- GaIn4P5 (R3m, rhombohedral): r2SCAN theoretical largest energy gap near the Fermi level 0.912 eV, theoretical energy of the lowest unoccupied state relative to the highest occupied state 0.912 eV [observed: Ga0.2In0.8P (alloy, F-43m): band gap 1.54 eV (single crystal, 300 K, direct, absorption)]
- W (Im-3m, cubic): AM05 cell volume per atom 15.6 Å³/atom [observed: volume 15.85 Å³/atom (diffraction)]
- BN, Sn-for-B substitution in a sheet, 1 out of 16: r2SCAN (remark: doubtful) VBM depth below vacuum 5.44 eV
- Sn6WMo2 (C222, orthorhombic): mBJ hole effective mass (harmonic mean over directions) 0.669 mₑ